According to GGA-PBE, Al₅Cu₂Rh₅Ti₂ (space group P4mm, no. 99) has a density of states N(E) averaged over approximately EF ± 0.4 eV of 0.489 states/eV per atom and an electron spin polarization in an energy window around EF of 2.82 %.
According to r2SCAN+rVV10, ZrWS₂Te₂ (space group P6̄m2, no. 187) has a density of states N(E) averaged over approximately EF ± 0.2 eV of 0.559 states/eV per atom.
At the PBE+U level, Mn₈LiO₁₆ (space group P1, no. 1) shows a cell length a of 5.827 Å, a b of 5.918 Å and a lattice constant c of 8.248 Å.
According to RPBE, CdY₂Se₄ (space group Fd3̄m, no. 227) (under 2 GPa pressure) has a conduction-band effective mass of 0.17 m_e.
According to LAK, SnSi2 (space group P-3m1) has a ΔEf of 0.3 eV per atom.
According to GGA-PBEsol, NiCo₄Hf₅ (space group P4/mmm, no. 123) (+2% (001) biaxial strain) has a net magnetization of 0.0 μB per atom.
According to GGA-PBEsol, an atomically thin sheet of MoS₂ (uniaxial strain of +1.6% in the sheet plane, transverse to the shortest primitive vector) has a minimum optical phonon frequency ω_min at the Γ point (imaginary modes negative) of 283.0 1/cm.
At the DFT-LDA level, wurtzite MgTe (space group P6₃mc, no. 186) (under 3 GPa pressure) shows an average volume per atom of 31 A^3/atom. As measured, MgTe (P63mc) at ambient pressure has a volume of 33.00 Å³/atom (diffraction).
At the HSE06@PBE level, AlB₃N₃Sb (space group Imm2, no. 44) shows a calculated Eg (direct) of 2.517 eV.
At the PET-OMat-S (machine-learned potential) level, Bi (space group P63/mmc) shows an energy relative to the R3̄m phase of 199.8 meV/atom.
According to GGA-PBE, Li6MoO6 (space group R-3) has a minimum optical phonon frequency ω_min at the Γ point (imaginary modes negative) of 161.6 1/cm, a mean clamped-ion dielectric constant of 4.062, a static refractive index n(0) averaged over directions of 2.015 and an extraordinary minus ordinary refractive index of 0.096.
According to GGA-PBE, HfGeO₄ (space group I4₁md, no. 109) has a mass per unit volume of 7.665 g/cm^3, a mean NN distance of 1.935 Å, a cell length a of 6.634 Å, a lattice constant c of 6.205 Å and an average of the 6 shortest interatomic distances from the Ge site of 1.957 Å.
According to MACE-MPA-0 (machine-learned potential), HfZr3S8 (space group Pm) (remark: without LO-TO splitting) has a top zone-centre optical mode of 329 1/cm.
According to DFT-LDA, cubic perovskite CdCsF₃ (space group Pm3̄m, no. 221) (ε_biax = -2.4% in the (001) plane, all other strains zero) has a ΔE vs. the undeformed cell of 12.09 meV/atom and an average in-plane stress (σxx + σyy)/2 (tensile > 0) of -5.126 GPa.
At the r2SCAN meta-GGA level, SrCa3Zn2N4 (space group Amm2) (+0.75% biaxial strain in the (001) plane) shows a conduction-band effective mass of 1.30 m_e.
At the AM05 level, 3R-WS₂ (remark: doubtful: it includes the strain energy of another functional's geometry) shows an energy relative to the R3̄m phase of -295.0 meV/atom.